{"formula": "IrO2", "sg": "R-3m, #166", "xc": "rev-vdW-DF2", "volume [Å³ per atom]": 12.0, "experimental value": "IrO2 (P42/mnm): volume 10.68 Å³/atom (diffraction)"}